Calculated properties

Q: What does a learned potential, harmonic, on a structure that the potential relaxed and DFT didn't give for alpha-MnMoO4 (C2/m)?
A: The wavenumber of the lowest-lying q = 0 optical phonon computed with an ML potential (negative for an unstable mode) is 20 cm⁻¹, the maximum phonon frequency at Γ from a machine-learned interatomic potential (no NAC) is 962 cm⁻¹, the lowest phonon frequency at cell-doubling wavevectors from a machine-learning potential (negative if imaginary) is -35 cm⁻¹, the imaginary soft-mode frequency from an ML potential (most negative value, 0 if none) is -35 cm⁻¹ and the phonon ω_max (MLIP) is 993 cm⁻¹.
Experiment gives it a highest zone-centre phonon of 944 cm⁻¹ (powder, Raman spectroscopy).